Simulation summary

PBE run on magnesium lanthanum titanium oxide MgLa2TiO6 in R-3 finished: min. optical phonon freq. at Γ (imag. as negative) = -39.93 cm⁻¹, average electronic part of the relative permittivity = 5.217, directionally averaged long-wavelength refractive index = 2.284, signed birefringence (nε − nω) = -0.072
MEAM (force field) run on Pt (platinum) in Fm-3m finished: volume per atom = 15.0 Å³/atom [experiment: volume 15.09 Å³/atom (diffraction)]
LDA run on gallium aluminum nitride GaAl2N3 in P3m1, ε_biax = -3% in the (0001) plane, all other strains zero finished: average electron effective mass = 0.33 mₑ
MACE-MPA-0 (machine-learned potential) run on Ni3Ag2CuSn2 intermetallic in Pm finished: min. optical phonon freq. at Γ (imag. as negative) = 51.86 cm⁻¹
PBE0@PBE run on CdZn4SSe4 in Imm2 finished: calculated band gap = 2.89 eV
PBEsol run on Ge2Si3 in Cm finished: ⟨dNN⟩ (Ge site, 4-fold coordination) = 2.405 angstrom
rev-vdW-DF2 run on VFeS2F2 in Pmm2, P = 8 GPa finished: maximum first-shell bond length around sulfur = 2.298 angstrom, volumetric strain = -13.09 %
PBEsol run on manganese nickel antimonide MnNi2Sb in P4/mmm, ordered P4/mmm structure with 67% unlike-atom pairs (remark: doubtful: it includes the strain energy of another functional's geometry) finished: energy per atom referenced to the Fm-3m atomic arrangement = 43.35 meV/atom
HSE06@PBE run on AlB2P3 in P3m1, uniaxial [0001] strain of -1% finished: calculated lowest direct band-gap energy E_dir = 2.356 eV
PBEsol run on strontium niobium hafnium oxide Sr3Nb2HfO9 in P-3m1 finished: volume per atom = 13.2 Å³/atom
LDA run on Re4Se5Te3 in P3m1 finished: density of electronic states g(E) within roughly 0.4 eV on either side of the Fermi level = 0.781 states/eV per atom, maximum atom-resolved spin moment = 0.000 μ_B
PBEsol run on cadmium manganese oxide Cd2MnO4 in Fmmm, P = 5 GPa finished: magnetic moment = 0.00 Bohr magnetons per atom
PBE run on ZnSiO3 (zinc metasilicate) in Ibam, (001) plane strained biaxially by -1.5% finished: lattice parameter a = 9.328 angstrom, b = 10.85 angstrom, c-axis length = 5.599 angstrom, mass density = 3.317 g/cm^3, mean NN distance = 1.697 angstrom, shortest O–X distance (X in the first shell) = 1.629 angstrom [experiment: unstrained ZnSiO3 (amorphous): density 3.86 g/cm³ (glass)]
GFN1-xTB (tight binding) run on SiC in P3m1, -0.75% biaxial strain in the (0001) plane finished: volume per atom = 11.2 Å³/atom [experiment: unstrained SiC (R3m): volume 10.35 Å³/atom (diffraction)]
HSE06 run on CdHgTe2 in P-4m2, +2% uniaxial strain along [100], other dimensions held finished: calculated band gap = 0.47 eV
PBEsol run on hafnium zirconium nitride HfZr5N6 in C2/m, applied [010]–[001] shear of +4.5% finished: density of electronic states g(E) within roughly 0.4 eV on either side of the Fermi level = 0.300 states/eV per atom, E_strained − E_unstrained = 12.63 meV/atom, τ_shear = 7.521 GPa
PBE run on fcc copper finished: bulk modulus = 141 GPa [experiment: bulk modulus 137.1 GPa (300 K, ultrasonic pulse-echo)]
GFN1-xTB (tight binding) run on GeSi3 in P2/m, (100) plane strained biaxially by -2.4% finished: volume per atom = 21.8 Å³/atom
mBJ run on HfSn3O8 in C222, -1.5% biaxial strain in the (001) plane finished: average electron effective mass = 0.42 mₑ
rev-vdW-DF2 run on h-boron nitride, uniaxial [11-20] strain of +1% finished: lattice parameter a = 2.515 angstrom, c-axis length = 6.572 angstrom, mass density = 2.276 g/cm^3, mean NN distance = 1.451 angstrom, shortest B–X distance (X in the first shell) = 1.451 angstrom, maximum first-shell bond length around boron = 1.459 angstrom [experiment: unstrained BN (graphite-like, P63/mmc): density 2.25 g/cm³ (crystal specific gravity); unstrained BN (hexagonal, P63/mmc): a = 2.5, c = 6.65 Å]
PBEsol run on sodium niobium sulfide NaNbS2 in P6_3/mmc finished: low-frequency dielectric constant = 13.2
HSE06@PBE run on SnSiO4 in Cmmm, (001) plane strained biaxially by +1% finished: calculated band gap = 3.87 eV
PBEsol run on Hf3P2S3 in P-62m finished: lattice parameter a = 7.023 angstrom, c-axis length = 3.499 angstrom, mass density = 7.707 g/cm^3, mean NN distance = 2.537 angstrom
PBEsol run on RbAlO2 (rubidium aluminate) in Fd-3m, (111) plane strained biaxially by +1.6% finished: E_strained − E_unstrained = 5.285 meV/atom, mean in-plane normal stress in the tension-positive convention = 3.307 GPa